{"formula": "rhombohedral chromium tungsten oxide CrWO3", "sg": "R-3c", "xc": "PET-OMat-S (machine-learned potential)", "volume [Å³ per atom]": 12.2}
{"formula": "cubic chromium germanide Cr7Ge", "sg": "Pm-3", "xc": "HSE06 hybrid DFT", "calculated band gap [eV]": 0.00}
{"formula": "tetragonal YOBr (yttrium oxide bromide)", "sg": "P4/nmm", "xc": "HSE06+D3", "calculated smallest direct gap [eV]": 5.823, "hole mass (harmonic mean over directions) [m_e]": 0.928}
{"formula": "cubic potassium metaniobate", "case": "+3% strain along [001], no Poisson relaxation", "xc": "r2SCAN meta-GGA", "median energy of the optical transitions [eV]": 5.246, "energy relative to the unstrained cell [meV/atom]": 13.15, "uniaxial stress, positive in tension [GPa]": 10.88}
{"formula": "Ru2B3", "sg": "P63/mmc", "case": "+1% biaxial strain in the (11-20) plane", "xc": "r2SCAN meta-GGA", "strain normal to the (11-20) plane [%]": -0.689}
{"formula": "monoclinic Mn3Pt5 intermetallic", "sg": "P2/m", "case": "(001) in-plane biaxial strain of +1%", "xc": "HISS", "calculated band gap [eV]": 0.00}
{"formula": "CuCd2ScTe4", "sg": "I-42m", "xc": "PET-MAD-S 1.6 (machine-learned potential)", "elastic constant C44 [GPa]": 16.33, "Poisson's ratio (Hill average)": 0.390, "longitudinal speed of sound in a polycrystal [km/s]": 3.296, "transverse speed of sound in a polycrystal [km/s]": 1.402, "elastic Debye temperature [K]": 147.7}
{"formula": "orthorhombic SiTe (silicon monotelluride)", "sg": "Cmc21", "case": "uniaxial strain ∥ [001]: -0.75%", "xc": "HSE06 hybrid DFT", "calculated smallest direct gap [eV]": 0.918}
{"formula": "monoclinic C2H6Zn", "sg": "P21/c", "xc": "DFT-LDA", "remark": "doubtful", "hole mass (harmonic mean over directions) [m_e]": 1.936}
{"formula": "orthorhombic vanadium molybdenum tungsten sulfide V2MoWS8", "sg": "Pmm2", "xc": "r2SCAN+rVV10", "remark": "doubtful: it includes the strain energy of another functional's geometry", "energy of formation [eV per atom]": -1.03}
{"formula": "trigonal calcium hafnium manganese oxide Ca3HfMn2O9", "sg": "P-3m1", "xc": "PBEsol+U", "net moment [μB per atom]": 0.00}
{"formula": "trigonal hafnium oxide Hf2O", "sg": "P-3m1", "xc": "vdW-DF-cx", "elastic constant C13 [GPa]": 126.3, "elastic constant C33 [GPa]": 319.8, "elastic constant C44 [GPa]": 118.5, "Poisson's ratio (Hill average)": 0.263, "longitudinal speed of sound in a polycrystal [km/s]": 4.943, "transverse speed of sound in a polycrystal [km/s]": 2.804}
{"formula": "orthorhombic tantalum vanadium oxide TaVO5", "sg": "Pmc21", "case": "(001) in-plane biaxial strain of +3%", "xc": "DFT-LDA", "mean electron mass [electron masses]": 1.44}
{"formula": "triclinic C2INO", "sg": "P-1", "xc": "r2SCAN+D3(BJ)", "energy of formation [eV per atom]": 0.04}
{"formula": "cubic Hf3N4", "sg": "I-43d", "xc": "r2SCAN meta-GGA", "volume [Å³ per atom]": 10.8, "lab value": "volume = 10.75 Å³/atom (diffraction)"}
{"formula": "Sn2GeSSe5", "sg": "P3m1", "xc": "CAM-B3LYP", "calculated smallest direct gap [eV]": 3.548}
{"formula": "monoclinic magnesium vanadium fluoride MgVF6", "sg": "C2/m", "case": "(100) in-plane biaxial strain of -2%", "xc": "GGA-PBEsol", "remark": "doubtful: the gap is so narrow that the bands may be crossed or inverted", "calculated band gap [eV]": 0.03}
{"formula": "tetragonal Pt3Ag2Cu2 intermetallic", "sg": "I4mm", "xc": "TPSS", "calculated band gap [eV]": 0.00}
{"formula": "tetragonal FeHf2Ga2 intermetallic", "sg": "P4/mbm", "xc": "r2SCAN meta-GGA", "density [g/cm³]": 10.81, "mean distance to the nearest neighbour [Å]": 2.572, "lattice constant a [Å]": 6.546, "lattice constant c [Å]": 3.961, "mean distance from the Hf site to its 6 nearest neighbours [Å]": 2.778}
{"formula": "rhombohedral Ni2AgIO6", "sg": "R3", "xc": "PBEsol+DMFT", "remark": "not the ground state", "largest lasting moment of a d shell in the paramagnet [μB]": 1.907, "largest instantaneous moment of a d shell [μB]": 1.935}
{"formula": "orthorhombic HfCuGa2 intermetallic", "sg": "Cmcm", "xc": "GGA-PBEsol", "volume [Å³ per atom]": 15.4}
{"formula": "monoclinic Co2Ru4Ni6Cu3 intermetallic", "sg": "C2/m", "case": "uniaxial strain ∥ [010]: -2.25%", "xc": "GGA-PBEsol", "longest distance from Co to its first shell of neighbours [Å]": 2.567, "mean transverse strain [%]": 0.690}
{"formula": "monoclinic CH7N7O4", "sg": "Pc", "case": "2 GPa", "xc": "EV93", "calculated smallest direct gap [eV]": 2.362}
{"formula": "C4H10Cl2N10Zn", "sg": "C2/c", "xc": "HSE06 hybrid DFT", "calculated smallest direct gap [eV]": 5.743}
{"formula": "tetragonal barium scandium bismuth nitride Ba2ScBiN6", "sg": "P4/mmm", "xc": "AM05", "density of states within about 0.2 eV of the Fermi level [states/eV per atom]": 1.059}
{"formula": "rhombohedral sodium lithium tantalum oxide NaLiTa2O6", "sg": "R3", "case": "R3 configuration, 50% heteroatomic pairs", "xc": "SG4", "volume [Å³ per atom]": 12.4}
{"formula": "WNb5Al2", "sg": "P-4m2", "xc": "r2SCAN meta-GGA", "volume [Å³ per atom]": 17.0}
{"formula": "Ti3Mn2Pd", "sg": "P4/mmm", "xc": "r2SCAN meta-GGA", "density [g/cm³]": 7.181, "mean distance to the nearest neighbour [Å]": 2.568, "lattice constant a [Å]": 3.016, "lattice constant c [Å]": 9.150, "mean distance from the Ti site to its first shell of neighbours [Å]": 2.765}
{"formula": "tetragonal Na2CAs2", "sg": "I4/mmm", "xc": "SCAN0", "calculated band gap [eV]": 2.19}
{"formula": "tetragonal Rh5MgAl4 intermetallic", "sg": "P4/mmm", "xc": "r2SCAN meta-GGA", "volume [Å³ per atom]": 13.5}
{"formula": "monoclinic Ir4Ni intermetallic", "sg": "C2/m", "case": "8 GPa", "xc": "GGA-PBEsol", "volume [Å³ per atom]": 13.2}
{"formula": "monoclinic palladium tin selenide PdSnSe4", "sg": "P21/c", "xc": "DFT-LDA", "density of states within about 0.4 eV of the Fermi level [states/eV per atom]": 0.462, "energy relative to the C2/m structure [meV/atom]": 116.4}